HSE06 hybrid DFT run on Ta2In (space group I4/mmm, #139) finished: volume = 19.2 Å³/atom
r2SCAN meta-GGA run on KBa2PtO6 (space group P4/mmm) finished: volume = 15.5 Å³/atom
DFT (PBEsol) run on V4Ni (space group Fmmm, #69), at 12 GPa finished: volume = 11.7 Å³/atom
PET-OMat-S (machine-learned potential) run on Mg3Cd2Zn3S8 (space group Cm, #8), at 12 GPa finished: volume = 19.6 Å³/atom
rVV10 run on C17H22O5S (space group P1, #1), at 3 GPa finished: volume = 7.8 Å³/atom [expt.: C17H22O5S (P1) at ambient pressure: volume = 9.11 Å³/atom (100 K, diffraction)]
r2SCAN meta-GGA run on Pb2ZnS2Se (space group Cmc2_1, #36), -0.5% biaxial strain in the (001) plane finished: volume = 28.7 Å³/atom
revTPSS run on Li2UO4 (space group I4/mmm, #139) finished: volume = 14.1 Å³/atom [expt.: Li2UO4 (Pnma): volume = 11.73 Å³/atom (diffraction)]
MACE-MPA-0 (machine-learned potential) run on V5S4 (space group I4/m, #87) finished: volume = 14.1 Å³/atom [expt.: volume = 14.47 Å³/atom (diffraction)]
PET-OMat-S (machine-learned potential) run on rhombohedral double perovskite La2MnNiO6 finished: volume = 12.0 Å³/atom
EAM (force field) run on Co3CuAl2 (space group P3m1), at 4.5 GPa (remark: doubtful: it relaxed to a cell whose proportions differ from the given one's by over 8%) finished: volume = 12.3 Å³/atom
rVV10 run on C4F6 (space group R-3m, #166), at 1.5 GPa finished: volume = 12.0 Å³/atom
DFT-LDA run on 1T-NbS2 finished: volume = 17.9 Å³/atom
r2SCAN meta-GGA run on CaV2S4 (space group Pnma, #62) finished: volume = 18.3 Å³/atom
HSE06 hybrid DFT run on YCuSnS3 (space group P2_1/m, #11), -1.5% biaxial strain in the (001) plane finished: volume = 21.7 Å³/atom
MACE-MPA-0+D3(BJ) (machine-learned potential) run on K4Li2AlGaP4 (space group I222, #23), -1.5% biaxial strain in the (001) plane finished: volume = 21.7 Å³/atom
DFT (PBEsol) run on Li2AgSb (space group Amm2) finished: volume = 23.6 Å³/atom [expt.: Li2AgSb (F-43m): volume = 17.83 Å³/atom (diffraction)]
DFT (PBEsol) run on BaCrF6 (space group R-3m), spins ferromagnetic finished: volume = 13.6 Å³/atom [expt.: BaCrF6 (R-3m): volume = 13.83 Å³/atom (diffraction)]
DFT (PBEsol) run on Sr2SnRuO6 (space group C2/m) finished: volume = 12.7 Å³/atom
r2SCAN+D3(BJ)-ATM run on Cu4Si (space group I4/m), -0.5% uniaxial strain along [110] finished: volume = 11.4 Å³/atom
DFT (PBEsol) run on La4IrSeS2 (space group P2/m) finished: volume = 25.7 Å³/atom
r2SCAN+SOC run on ZrScGa4 (space group P6/mmm, #191) finished: volume = 17.4 Å³/atom
LAK run on NbMoIr6 (space group P-6m2, #187) finished: volume = 15.1 Å³/atom
GFN1-xTB (tight binding) run on InN (space group R3m) finished: volume = 17.4 Å³/atom [expt.: InN (P63mc): volume = 15.39 Å³/atom (diffraction)]
PBEsol+U run on Ba2UNiO6 (space group Fm-3m) finished: volume = 14.3 Å³/atom